First-principles data

Within PBE, NbAs in I4₁md (lattice fixed to that of NbP) (remark: doubtful) is found to have a second-order elastic constant C44 of 64.69 GPa, a polycrystalline Poisson's ratio ν (Hill average) of 0.344, a longitudinal wave speed c_L in a polycrystal of 6.461 km/s, a speed of sound (shear waves, polycrystal) of 3.149 km/s and a Θ_D (elastic) of 418.1 K. Experiment gives unstrained NbAs (Weyl semimetal phase, I41md) a Debye temperature of 450 K (single crystal, calorimetric, thermal relaxation calorimetry).
beta-cristobalite SiO₂ in I4̄2d was studied in B3LYP, where its computed energy gap equals 7.84 eV. When SiO2 (phase not stated) is measured, the band gap is 8.95 eV.
Within PBE, SnZrPb₂O₆ in R3m (under biaxial strain of -1.6% in the (0001) plane) is found to have a computed energy gap of 3.02 eV.
Within PBE, Mn3AlSi in Pm-3m (at 10 GPa) is found to have a spin polarization P close to the Fermi level of -24.61 % and a maximum atom-resolved spin moment of 2.418 Bohr magnetons.
Within SevenNet-0 (machine-learned potential), Ru₂AgNi in P4mm is found to have a formation energy of 0.24 eV/atom.
Within PBEsol, ordered NiSi₀.₂₅Ge₀.₇₅ in Pm ([010] axis strained uniaxially by +1%) is found to have a computed energy gap of 0.00 eV.
Within PBEsol, AlGa₃Ni₂La₂ in Amm2 (+3% equibiaxial strain in (010), other strain components zero) is found to have an electronic DOS in a window of about ±0.2 eV centered on the Fermi energy of 0.737 states/eV per atom, a strain energy of 21.69 meV/atom and a mean in-plane stress σ_∥ (positive = tensile) of 5.769 GPa.
Within SCAN, NiSi in Pmmn (under biaxial strain of +3.6% in the (010) plane) is found to have an electronic DOS in a window of about ±0.2 eV centered on the Fermi energy of 0.276 states/eV per atom and an average electron speed at the Fermi level of 6.139 10⁵ m/s.
Within PET-MAD-S 1.6 (machine-learned potential), Al2Cu in I4/mmm (-1% uniaxial strain along [100]) is found to have an atomic volume of 14.1 Å3/atom. As measured, unstrained Al2Cu (I4/mcm) has a volume of 14.96 Å³/atom (diffraction).
Within MACE-MPA-0 (machine-learned potential), SnSi3C2Ge2 in Pmm2 (+3% biaxial strain in the (001) plane, other dimensions held) (remark: doubtful: it relaxed to a cell whose proportions differ from the given one's by over 8%) is found to have a strain energy of 14.79 meV/atom and a mean in-plane stress σ_∥ (positive = tensile) of 4.394 GPa.
RuCo in Cmcm was studied in PBEsol, where its calculated density equals 11.38 g/cc, its nearest-neighbor distance averaged over all atoms equals 2.392 angstrom, its lattice parameter along the a axis equals 2.557 angstrom, its lattice constant b equals 9.339 angstrom, its c equals 3.912 angstrom and its average Ru-site bond length (8 nearest neighbors) equals 2.528 angstrom.
CdCu₂GeO₄ in P3̄m1 was studied in PBE+D3(BJ), where its formation energy equals -0.63 eV/atom.